Calculated properties

According to M11, SrCa2Te3 in P-3m1 has a computed band gap of 6.65 eV.
At the HSE06 level, K2Ag2ZrSe4 in C2/m shows a computed band gap of 0.85 eV.
At the HSE06 level, C54 titanium digermanide (+2% (100) biaxial strain) shows a computed band gap of 0.00 eV. When unstrained TiGe2 (Fddd) is measured, the band gap is 0 eV (metallic, no gap).
According to HISS, ordered GaAs0.8Sb0.2 in Imm2 has a computed band gap of 1.36 eV.
At the HSE06 level, FeSi2 in P4/mmm (-1% uniaxial strain along [001]) shows a computed band gap of 0.00 eV. Experimentally, unstrained FeSi2 (beta (orthorhombic), Cmce) has a band gap of 0.81 eV (single crystal, 4 K, optical transmission).
According to HSE06, HfCuZn4 in P6/mmm (with the lattice vectors of HfPdZn4) has a computed band gap of 0.00 eV.
According to HSE06, Co3AgC in Pm-3m has a computed band gap of 0.00 eV.
According to HSE06, Ga2Al3P2Sb3 in R3m has a computed band gap of 0.99 eV.
At the LDA (VWN) level, GaAlO3 in R3m (pressurized to 1.5 GPa) shows a computed band gap of 2.61 eV. As measured, GaAlO3 (alloy, R-3c) has a band gap of 6.45 eV (film, XPS energy-loss onset).
According to HSE06, BeCu2SnSeS3 in P1 (pressurized to 20 GPa) has a computed band gap of 2.13 eV.
At the HSE06 level, ZnPbSn2P3Sb in P1 (-0.5% (100) biaxial strain) shows a computed band gap of 0.48 eV.
At the r2SCAN level, Rb2KTlI4 in P2/m shows a computed band gap of 3.91 eV.
At the HSE06 level, HfTi5C6 in P-3m1 shows a computed band gap of 0.00 eV.
According to PBEsol, BaPd2Al in Pmmn has a computed band gap of 0.00 eV.
According to HSE06, BaAg2SnS2Se2 in C2 (+2% biaxial strain in the (001) plane) has a computed band gap of 1.28 eV.
At the r2SCAN level, HfV3CN2 in Imm2 shows a computed band gap of 0.00 eV.